Computed values

Ag4HgGe2S7 [Cc] / DFT-r2SCAN / volume: 22.7 Å³/atom [observed: volume = 22.32 Å³/atom (diffraction)]
SnSrBa2S4 [No. 74], electron carriers / r2SCAN + spin-orbit coupling / highest power factor over relaxation time (with a coefficient of at least 100 microvolt per K, 300 K): 3.8 ×10¹⁰ W/(m K² s) / highest power factor over relaxation time (with a coefficient of at least 100 microvolt per K, 600 K): 26 ×10¹⁰ W/(m K² s)
BiCaO3 [No. 146], at 600 K / DFT-r2SCAN / lattice thermal conductivity (a): 2.2 W/(m K) / lattice thermal conductivity (b): 2.2 W/(m K) / lattice thermal conductivity (c): 1.8 W/(m K)
wurtzite GaSb / r2SCAN + spin-orbit coupling (remark: The undoped crystal's own electrons and holes change the coefficient by 10 μV/K or more up to 10¹⁹ per cm³ at 600 K and up to 10¹⁹ at 900 K, and the second set's often at heavier doping and lower temperature too. Those values, of which some even have their sign reversed, hang on the gap, and on giving electrons and holes the same relaxation time. r2SCAN usually makes a gap too narrow. HSE06 gives these bands a gap of 0.50 eV) / undoped Seebeck coefficient (a, 300 K): -143 μV/K / undoped Seebeck coefficient (a, 600 K): -177 μV/K / undoped Seebeck coefficient (a, 900 K): -174 μV/K / undoped Seebeck coefficient (c, 300 K): 177 μV/K / undoped Seebeck coefficient (c, 600 K): 14 μV/K / undoped Seebeck coefficient (c, 900 K): -119 μV/K
Sn6Ru4Y [No. 121] / PBEsol + spin-orbit coupling / resistivity at 300 K: 230.0 μΩ cm
Rh2O3 [No. 167] / DFT-r2SCAN / rms displacement at 298 K (Rh, c): 0.049 Å / rms displacement at 298 K (Rh, perpendicular to c): 0.047 Å / rms displacement at 298 K (O, c): 0.063 Å / rms displacement at 298 K (O, perpendicular to c): 0.060 Å
RuScSr2O6 [No. 225] / r2SCAN and HSE06 (remark: has imaginary modes) / electronic permittivity: 5.20 / refractive index: 2.28 / birefringence: 0.000 / reflectance below the gap: 0.152 / electronic polarisability: 17.7 Å³ per formula unit / highest polar longitudinal frequency: 803 cm-1
Ba7PdB6O18 [No. 148], at 300 K / DFT-r2SCAN / lattice thermal conductivity within one 100 nm grain (a): 1.1 W/(m K) / lattice thermal conductivity within one 100 nm grain (b): 1.1 W/(m K) / lattice thermal conductivity within one 100 nm grain (c): 1.2 W/(m K)
NbMgLaCaO6 [No. 8] / DFT-r2SCAN (remark: signs depend on the cell's orientation) / piezoelectric stress coefficient (e31): -0.31 C/m² / piezoelectric stress coefficient (e32): -0.17 C/m² / piezoelectric stress coefficient (e33): -0.11 C/m² / piezoelectric stress coefficient (e35): -0.19 C/m²
Al3Pt2 [No. 164], at 300 K / DFT-r2SCAN (remark: metallic, and in good metals electrons carry most of the heat; the lattice part leaves out scattering by electrons, so may be too high) / electronic thermal conductivity by Wiedemann Franz at 300 K: 120 W/(m K) / lattice thermal conductivity: 9.3 W/(m K) / isotopically pure lattice thermal conductivity: 9.4 W/(m K) / lattice thermal conductivity in 100 nm grains: 5.0 W/(m K) / lattice thermal diffusivity: 4.0 mm²/s / isochoric heat capacity: 2.35 MJ/(m³ K) / heat capacity weighted anharmonic linewidth percent of frequency: 1.3
CoZn3O4 [No. 31], at 300 K / r2SCAN+U / median free path (heat carriers): 110 nm / median speed (heat carriers): 2.7 km/s / median lifetime (heat carriers): 43 ps
InSbO4 [No. 65], at 300 K / DFT-r2SCAN / lattice thermal conductivity (a): 37 W/(m K) / lattice thermal conductivity (b): 17 W/(m K) / lattice thermal conductivity (c): 46 W/(m K)
Al2BaSi2O8 [No. 14] / DFT-r2SCAN / vibrational free energy (50 K): 91 meV/atom / vibrational free energy (100 K): 89 meV/atom / vibrational free energy (200 K): 81 meV/atom / vibrational free energy (298 K): 67 meV/atom / vibrational free energy (600 K): -6 meV/atom / vibrational free energy (1000 K): -156 meV/atom
SrP3 [No. 12], electron carriers / HSE06 + spin-orbit coupling / Seebeck coefficient at 600 K (doping 1e+18 per cm³): -222 μV/K / Seebeck coefficient at 600 K (doping 1e+19 per cm³): -192 μV/K / Seebeck coefficient at 600 K (doping 1e+20 per cm³): -93 μV/K
ordered MgTe0.75S0.25 [No. 31] / r2SCAN+rVV10 / nearest neighbours (Mg–S): 2.46 Å / nearest neighbours (Mg–Te): 2.77 Å
MgN2O6 [No. 205] / DFT-r2SCAN / calculated band gap: 4.42 eV
Hf(AsO4)F [C2/m], electrons / r2SCAN + spin-orbit coupling / Seebeck coefficient at 300 K (doping 1e+18 per cm³): -582 μV/K / Seebeck coefficient at 300 K (doping 1e+19 per cm³): -386 μV/K / Seebeck coefficient at 300 K (doping 1e+20 per cm³): -208 μV/K / Seebeck coefficient at 300 K (doping 1e+21 per cm³): -74 μV/K
BaO2 [No. 15] / DFT-r2SCAN (remark: without LO-TO splitting) / highest zone-center phonon: 939 cm-1 [observed: BaO2 (I4/mmm): highest zone-centre phonon = 843 cm⁻¹ (powder, Raman)]
BeZnTe2 [No. 115] / r2SCAN+rVV10 and r2SCAN / elastic constant (C11): 105 GPa / elastic constant (C12): 22.0 GPa / elastic constant (C13): 41.9 GPa / elastic constant (C33): 87.8 GPa / elastic constant (C44): 41.1 GPa / elastic constant (C66): 22.0 GPa
orthorhombic SiS2, at 300 K / r2SCAN+rVV10 / median speed (heat carriers along the best direction): 6.7 km/s / median lifetime (heat carriers along the best direction): 4.9 ps
CuBS2 [P21] / r2SCAN + spin-orbit coupling (remark: The undoped crystal's own electrons and holes change the coefficient by 10 μV/K or more up to 10¹⁸ per cm³ at 900 K, and the second set's often at heavier doping and lower temperature too. Those values hang on the gap, and on giving electrons and holes the same relaxation time. r2SCAN usually makes a gap too narrow. HSE06 gives these bands a gap of 1.96 eV) / undoped Seebeck coefficient (best conducting, 600 K): -521 μV/K / undoped Seebeck coefficient (best conducting, 900 K): -350 μV/K / undoped Seebeck coefficient (second, 600 K): -352 μV/K / undoped Seebeck coefficient (second, 900 K): -240 μV/K / undoped Seebeck coefficient (third, 600 K): 42 μV/K / undoped Seebeck coefficient (third, 900 K): 23 μV/K
YS2 [No. 12], at 600 K / DFT-r2SCAN / frequency below which heat is carried in 100 nm grains (50%): 82 cm-1 / frequency below which heat is carried in 100 nm grains (90%): 171 cm-1
BaSc2O7B2 [No. 155] / DFT-r2SCAN / strongest infrared line: 1231 cm-1 / strongest infrared line's intensity: 6524 km/mol / total infrared intensity: 11786 km/mol / highest polar longitudinal frequency: 1357 cm-1
InAg2F6 [No. 136] / DFT-r2SCAN / formation energy: -1.93 eV/atom
AgGeO5As [No. 15], at 600 K / DFT-r2SCAN / lattice thermal conductivity (a): 2.0 W/(m K) / lattice thermal conductivity (b): 1.8 W/(m K) / lattice thermal conductivity (c): 2.1 W/(m K)
Ir3WTi4 [No. 139] / PBEsol + spin-orbit coupling / electron phonon coupling lambda: 0.45 / three lowest branches share of lambda: 37 % / superconducting temperature: 0.60 K / superconducting temperature anisotropic: 0.74 K / superconducting temperature by McMillan's formula: 0.71 K / superconducting temperature by Allen and Dynes formula: 0.72 K
Cr2NiSe4 [No. 12] / DFT-r2SCAN / rms displacement along one axis at 298 K (Ni): 0.094 Å / rms displacement along one axis at 298 K (Cr): 0.079 Å / rms displacement along one axis at 298 K (Se): 0.079 Å
ReBr3 [No. 166] / r2SCAN+rVV10 and r2SCAN / strongest infrared line: 242 cm-1 / strongest infrared line's intensity: 52.3 km/mol / total infrared intensity: 166 km/mol / highest polar longitudinal frequency: 279 cm-1
GaZn2O2N [No. 36], electron carriers / r2SCAN + spin-orbit coupling / Seebeck coefficient at 600 K (doping 1e+18 per cm³): -372 μV/K / Seebeck coefficient at 600 K (doping 1e+19 per cm³): -186 μV/K / Seebeck coefficient at 600 K (doping 1e+20 per cm³): -60 μV/K
ZrSr4N4 [No. 2], holes / HSE06 + spin-orbit coupling / Seebeck coefficient at 900 K (doping 1e+18 per cm³): 758 μV/K / Seebeck coefficient at 900 K (doping 1e+19 per cm³): 560 μV/K / Seebeck coefficient at 900 K (doping 1e+20 per cm³): 363 μV/K / Seebeck coefficient at 900 K (doping 1e+21 per cm³): 173 μV/K
Sr3TeSe2 [No. 164], holes / r2SCAN + spin-orbit coupling / Seebeck coefficient at 900 K (doping 1e+18 per cm³): 607 μV/K / Seebeck coefficient at 900 K (doping 1e+19 per cm³): 410 μV/K / Seebeck coefficient at 900 K (doping 1e+20 per cm³): 223 μV/K / Seebeck coefficient at 900 K (doping 1e+21 per cm³): 91 μV/K
Ga2Rh3Ba [No. 191] / DFT-r2SCAN / plasma energy: 5.2 eV / root mean square Fermi speed: 0.70 ×10⁶ m/s / states of both spins at Fermi level: 0.39 per eV per atom / electron phonon coupling lambda: 0.36 / transport electron phonon coupling: 0.31 / phonon energy below which half of the transport coupling lies: 11 meV